Calculated properties

1. ordered Sn<sub>0.5</sub>Si<sub>0.5</sub>C (space group P-6m2): LDA calculated energy band gap 0.00 eV
2. NbGaO<sub>4</sub> (space group Pmc2<sub>1</sub>), +0.75% shear strain between [100] and [010]: PBE calculated energy band gap 2.06 eV
3. WMoS4 (space group P-6m2), -2.4% biaxial strain in the (0001) plane: GW (G₀W₀@LDA) calculated energy band gap 1.31 eV [observed: unstrained WMoS4 (alloy, P63/mmc): band gap 1.4 eV (photoluminescence at ambient conditions)]
4. tetragonal TiPbO<sub>3</sub> (space group P4mm): r2SCAN calculated energy band gap 2.08 eV
5. rutile GeO<sub>2</sub>, at 5 GPa: GW (G₀W₀@LDA) calculated energy band gap 3.99 eV [observed: GeO2 (rutile, P42/mnm) at ambient pressure: band gap 4.6 eV]
6. YHfRu2 (space group P4/mmm), -3.6% biaxial strain in the (001) plane, other dimensions held: PBE calculated energy band gap 0.00 eV
7. SnHfSr<sub>2</sub>O<sub>6</sub> (space group I4/m): HSE06@PBE calculated energy band gap 5.57 eV
8. Pb<sub>4</sub>As (space group I4/mmm), +4.5% shear strain between [100] and [001]: LDA calculated energy band gap 0.00 eV